Simulation summary

According to HSE06@PBE, Al2AsP [P3m1] (+2% biaxial strain in the (0001) plane) has a computed direct band gap of 2.723 eV.

At the HSE06@PBE level, F6KNaZn2 [Fm-3m] shows a computed direct band gap of 5.875 eV.

At the HSE06@PBE level, CdGe2O4Sn [Cm] shows a computed direct band gap of 1.821 eV.

According to HSE06, TiSi2O6 [C2] has a computed direct band gap of 6.084 eV.

At the optB86b-vdW level, AsNb2P3Ta2 [C2] (remark: doubtful: the gap is so narrow that the bands may be crossed or inverted) shows a computed direct band gap of 0.016 eV.

According to r2SCAN+rVV10, NiRb2Te2 [Immm] has a computed direct band gap of 1.000 eV.

According to LDA, Br2CdHgI2 [P-4m2] has a computed direct band gap of 1.017 eV.

According to GW (G₀W₀@PBEsol), SnSi7 [P-43m] has a computed direct band gap of 0.607 eV.

According to r²SCAN, Al5GaP6 [P31m] has a computed direct band gap of 2.502 eV.

At the HSE06 level, BrClCs2 [P4/mmm] (+1.5% biaxial strain in the (001) plane) shows a computed direct band gap of 5.932 eV.

At the HSE06@PBE level, Ge2O8SiSn [C2/m] (-1% biaxial strain in the (001) plane) shows a computed direct band gap of 4.019 eV.

At the HSE06@PBE level, Al8As3P2Sb3 [P3m1] (-1.2% uniaxial strain along [0001]) shows a computed direct band gap of 0.787 eV.

At the PBE0 level, SnSi2Ge3 [I-4m2] shows a computed direct band gap of 1.467 eV.

According to HSE06@PBE, Cs2AgInCl6 double perovskite [Fm-3m] has a computed direct band gap of 2.264 eV.

At the revTPSS level, CdPbSeTe [R3m] (+1.6% uniaxial strain along [0001]) shows a computed direct band gap of 0.973 eV.

According to PBEsol+D3, SSe3Sn2 [C2/m] (+2% biaxial strain in the (100) plane, other dimensions held) has a computed direct band gap of 0.454 eV.

According to HSE06, AlAs4GaIn2 [Pmm2] (-0.8% biaxial strain in the (100) plane) has a computed direct band gap of 1.156 eV.

According to PBE0@PBE, AlGa2InO6 [R3] (at 4 GPa) has a computed direct band gap of 5.285 eV.

At the HSE06@PBE level, F4MgZn [Cmmm] (-2.25% biaxial strain in the (001) plane) shows a computed direct band gap of 7.895 eV.

At the GLLB-SC level, O8SiZr3 [P-43m] (+1.2% uniaxial strain along [110]) shows a computed direct band gap of 6.915 eV.

According to GGA-PBE, cubic lead hafnate (at 12 GPa) has a computed direct band gap of 2.486 eV. Experimentally, PbHfO3 (perovskite, Pbam) at ambient pressure has a band gap of 3.4 eV (optical measurement).

According to GW (G₀W₀@PBEsol), indium monotelluride [P63/mmc] (remark: doubtful: the step to a band edge, which was taken from another method's bands, may not hold here) has a computed direct band gap of 0.801 eV. In the lab, InTe (P63/mmc) shows a band gap of 2.1 eV (film, 1 layer, scanning tunnelling spectroscopy).

At the GGA-PBEsol level, GeO6Si2 [C2] (+0.8% uniaxial strain along [100]) shows a computed direct band gap of 4.839 eV.

At the GGA-PBEsol level, hafnium orthosilicate [P2] shows a computed direct band gap of 4.729 eV.